DFT results

GeSi3O8 (C2/m), +1% uniaxial strain along [001] by SevenNet-l3i5 (machine-learned potential) => atomic volume 8 Å^3/atom
CdZnSiO$_{4}$ (Imma) by SevenNet-0 (machine-learned potential) => atomic volume 11 Å^3/atom
CoPt$_{3}$Al$_{6}$ (P3m1) by LAK => density of electronic states g(E) within roughly 0.2 eV on either side of the Fermi level 0.304 states/eV per atom
Re$_{12}$Co$_{12}$Al$_{5}$ (I$\bar{4}$3m) by DFT (PBE) => lattice constant a 9.214 Å
ordered AsSbSe$_{0.5}$Te$_{2.5}$ (Cm) by DFT (PBEsol) => atomic volume 28 Å^3/atom
ordered InP$_{0.75}$As$_{0.25}$ (Pmm2) by DFT-LDA => conduction-band effective mass 0.03 mₑ
In$_{3}$Cu$_{5}$O$_{4}$ (Cm), pressure: 5 GPa by PBE+D3(BJ) => calculated energy band gap 0.0 eV
KBr (Fm$\bar{3}$m), same cell size and shape as KCl by HSE06@PBE => calculated energy band gap 6.0 eV [experiment: unstrained KBr (Fm-3m): band gap = 7.4 eV]
ordered Mg$_{0.5}$Zn$_{0.5}$O (Cm) by MACE-MPA-0 (machine-learned potential) => atomic volume 12 Å^3/atom
GeWO$_{5}$ (Pmma), uniaxial strain ε = +1.5% along [100] by DFT (PBE) => atomic volume 11 Å^3/atom
Ca$_{2}$In$_{2}$O$_{5}$ (Ima2), +1% equibiaxial strain in (001), other strain components zero by HSE06@PBE => calculated smallest valence-to-conduction band gap at the same k-point 2.181 eV
Tl2NCl (Pmn21) by DFT-LDA => conduction-band effective mass 0.32 mₑ